1. hexagonal HfO in P-62m, No. 189: HSE06 hybrid DFT volume per atom 12.4 A^3/atom
2. Ba2Ru3O8 in C2/m, -3.6% biaxial strain in the (001) plane: MACE-MPA-0 (machine-learned potential) volume per atom 15.0 A^3/atom
3. monoclinic AuAgRh8 in P2/m, No. 10: r2SCAN meta-GGA volume per atom 14.4 A^3/atom
4. tetragonal LuSbO4 in I4_1/a, No. 88: HSE06 hybrid DFT volume per atom 12.1 A^3/atom
5. rhombohedral GaAgS2 in R3m, No. 160: HSE06 hybrid DFT volume per atom 19.1 A^3/atom; vs expt.: GaAgS2 (I-42d): volume 21.15 Å³/atom (diffraction)
6. hexagonal HfN in P6_3/mmc, No. 194, uniaxial strain ε = -2.25% along [0001]: r²SCAN+rVV10 volume per atom 11.4 A^3/atom; vs expt.: unstrained HfN (Fm-3m): volume 11.53 Å³/atom (diffraction)
7. Mn2CuGaN in P4/mmm: PET-OMat-S (machine-learned potential) (remark: not the ground state) volume per atom 11.4 A^3/atom
8. hexagonal BeLiP in P6_3/mmc, No. 194: revTPSS volume per atom 13.9 A^3/atom; vs expt.: BeLiP (P4/nmm): volume 13.15 Å³/atom (diffraction)
9. rhombohedral Ti2SSeTe2 in R3m, No. 160: rVV10 volume per atom 24.7 A^3/atom
10. hexagonal CoPd3 in P6_3/mmc, No. 194, (0001) plane strained biaxially by +0.75%: MEAM (force field) volume per atom 13.7 A^3/atom
11. Li3AuI4 in Amm2: HSE06 hybrid DFT volume per atom 33.1 A^3/atom
12. wolframite TaInO4, (010) plane strained biaxially by +1%: CHGNet 0.3.0+D3(BJ) (machine-learned potential) volume per atom 12.4 A^3/atom; vs expt.: unstrained TaInO4 (P2/c): volume 11.98 Å³/atom (diffraction)
13. orthorhombic perovskite TiBaO3: r2SCAN meta-GGA volume per atom 13.0 A^3/atom; vs expt.: volume 12.85 Å³/atom (diffraction)
14. PbMgF4 in Cmcm: PET-MAD-S 1.6 (machine-learned potential) volume per atom 13.6 A^3/atom
15. cubic SnFe2Zr in Fm-3m, No. 225: PET-OMat-S (machine-learned potential) volume per atom 15.2 A^3/atom
16. C4H6N2S2Sn in Pmmn, at 3 GPa: r²SCAN+D3(BJ) volume per atom 11.8 A^3/atom; vs expt.: C4H6N2S2Sn (Pmmn) at ambient pressure: volume 13.92 Å³/atom (174 K, diffraction)
17. orthorhombic Ag2SrGeS4 in Pmn2_1, No. 31, (100) plane strained biaxially by +1.5%: GGA-PBEsol volume per atom 23.8 A^3/atom
18. orthorhombic GaMnZr2Hf3Sb2 in Amm2, No. 38, ferromagnetic (001) sheets with alternating magnetization: HSE03 volume per atom 21.5 A^3/atom
19. monoclinic Ni5Co2Fe2 in C2/m, No. 12: MEAM (force field) volume per atom 11.2 A^3/atom
20. trigonal Al3Au2 in P-3m1, No. 164: EAM (force field) volume per atom 19.3 A^3/atom
21. orthorhombic ZnHg2O3 in Cmc2_1, No. 36: r2SCAN meta-GGA volume per atom 15.5 A^3/atom
22. hexagonal Al2MnGe in P6_3/mmc, No. 194: MACE-MPA-0 (machine-learned potential) volume per atom 14.4 A^3/atom
23. cubic CrRb3S4 in I-43m, No. 217: GGA-PBEsol volume per atom 29.9 A^3/atom
24. rhombohedral InYSe3 in R3m, No. 160: rev-vdW-DF2 volume per atom 28.7 A^3/atom